DFT results

Task: estimate the rVV10 result for MgBiSbF12 (P1, #1) (biaxially strained by +1.5% in the (001) plane) (remark: without LO-TO splitting).
Answer: top optical phonon 636 cm⁻¹

Task: estimate the PET-MAD-S 1.6 (machine-learned potential) result for Ga3AlBSb5 (Imm2, #44) (remark: without LO-TO splitting).
Answer: top optical phonon 495 cm⁻¹

Q: What does HSE06 give for Hf2TiInC (P4/mmm, #123) (remark: without LO-TO splitting)?
A: The top optical phonon is 617 cm⁻¹.

Task: estimate the HSE06 result for RbPBr6 (C2/m, #12) (biaxially strained by -1.5% in the (001) plane) (remark: without LO-TO splitting).
Answer: top optical phonon 381 cm⁻¹

Q: What does GAM give for AuBiTe2 (R-3m, #166) (cell parameters taken from InBiTe2) (remark: without LO-TO splitting)?
A: The top optical phonon is 76 cm⁻¹.

Task: estimate the PBEsol result for Pd5Al3 (Cmmm, #65) (remark: without LO-TO splitting).
Answer: top optical phonon 332 cm⁻¹

Task: estimate the PBEsol result for Ir4Cu3 (R3, #146) (at 5 GPa) (remark: without LO-TO splitting).
Answer: top optical phonon 234 cm⁻¹

Task: estimate the r2SCAN+D3(BJ) result for XeCl2 (I4/mmm, #139) (remark: without LO-TO splitting).
Answer: top optical phonon 507 cm⁻¹

Task: estimate the HSE06 result for In2Si2S3O3 (P1) (-1% uniaxial strain along [001]) (remark: without LO-TO splitting).
Answer: top optical phonon 888 cm⁻¹

Task: estimate the PET-MAD-S 1.6+D3(BJ) (machine-learned potential) result for AlGa3S4F4 (P3m1, #156) (remark: without LO-TO splitting).
Answer: top optical phonon 820 cm⁻¹

Task: estimate the PBEsol result for InLuZn (P-62m, #189) (remark: without LO-TO splitting).
Answer: top optical phonon 192 cm⁻¹

Q: What does PBEsol give for KAuBr2 (P6_3/mmc, #194) (cell parameters taken from KAuCl2) (remark: without LO-TO splitting)?
A: The top optical phonon is 279 cm⁻¹.

Task: estimate the HSE06 result for HfPdAgCd (F-43m) (remark: without LO-TO splitting).
Answer: top optical phonon 150 cm⁻¹

Q: What does SevenNet-0 (machine-learned potential) give for Sc4P3Se (I4/mmm, #139) (remark: without LO-TO splitting)?
A: The top optical phonon is 293 cm⁻¹.

Task: estimate the SevenNet-0 (machine-learned potential) result for PtPdAg4 (Pmmm, #47) (remark: without LO-TO splitting).
Answer: top optical phonon 169 cm⁻¹

Task: estimate the HISS result for Pb4SeTe3 (P4/mmm) (remark: without LO-TO splitting).
Answer: top optical phonon 119 cm⁻¹

Task: estimate the rVV10 result for WVS2Se2 (P3m1) (remark: without LO-TO splitting).
Answer: top optical phonon 389 cm⁻¹

Q: What does PBEsol give for ZrAgGa2 (P4/mmm, #123) (+3% biaxial strain parallel to (001), zero out-of-plane strain) (remark: without LO-TO splitting)?
A: The top optical phonon is 201 cm⁻¹.

Q: What does r2SCAN give for Y2B (R-3m, #166) (cell parameters taken from Y2C) (remark: without LO-TO splitting)?
A: The top optical phonon is 455 cm⁻¹.

Task: estimate the MACE-MPA-0 (machine-learned potential) result for Mg2LaNbO6 (R3, #146) (remark: without LO-TO splitting).
Answer: top optical phonon 662 cm⁻¹

Q: What does PET-MAD-S 1.6 (machine-learned potential) give for RbAgAlF6 (C2, #5) (cell parameters taken from RbAgGaF6) (remark: without LO-TO splitting)?
A: The top optical phonon is 609 cm⁻¹.

Task: estimate the PBEsol result for Ba3Fe2PbO9 (P-3m1) (remark: not the ground state; without LO-TO splitting).
Answer: top optical phonon 512 cm⁻¹

Q: What does r2SCAN give for LaLi2InO4 (P-3m1, #164) (remark: without LO-TO splitting)?
A: The top optical phonon is 885 cm⁻¹.

Experiment gives unstrained CuO (monoclinic tenorite, C2/c) a highest zone-centre phonon of 633.5 cm⁻¹ (powder, in situ Raman).
Task: estimate the r2SCAN result for CuO (P42/mmc) (-2.4% uniaxial strain along [100]) (remark: without LO-TO splitting).
Answer: top optical phonon 531 cm⁻¹

Q: What does PBE0-1/3 give for Cd3ZnTe4 (Amm2, #38) (ε_[100] = -1.5%, uniaxial) (remark: without LO-TO splitting)?
A: The top optical phonon is 163 cm⁻¹.

Q: What does PBEsol give for AgInAu2 (Pmm2, #25) (remark: without LO-TO splitting)?
A: The top optical phonon is 155 cm⁻¹.

Q: What does r2SCAN give for BaAgSeF (P4/nmm, #129) (ε_[100] = +2%, uniaxial) (remark: without LO-TO splitting)?
A: The top optical phonon is 264 cm⁻¹.

Experiment gives NO2 (Im-3) at ambient pressure a highest zone-centre phonon of 1724 cm⁻¹ (Raman).
Task: estimate the LDA result for NO2 (P-1, #2) (at 4 GPa) (remark: without LO-TO splitting).
Answer: top optical phonon 1785 cm⁻¹

Q: What does r2SCAN give for Pt2Te (P63/mmc) (+4.5% uniaxial strain along [1-100], other dimensions held) (remark: without LO-TO splitting)?
A: The top optical phonon is 147 cm⁻¹.

Q: What does HSE06 give for KNaCd2Bi2 (P4mm, #99) (cell parameters taken from KNaMg2Bi2) (remark: without LO-TO splitting)?
A: The top optical phonon is 138 cm⁻¹.

Q: What does SevenNet-0+D3(BJ) (machine-learned potential) give for Be2Zn3Se4Te (R3m, #160) (biaxially strained by -2% in the (11-20) plane) (remark: without LO-TO splitting)?
A: The top optical phonon is 536 cm⁻¹.

Q: What does r2SCAN give for NbWSiC3 (P3m1) (+0.8% biaxial strain in the (10-10) plane) (remark: without LO-TO splitting)?
A: The top optical phonon is 734 cm⁻¹.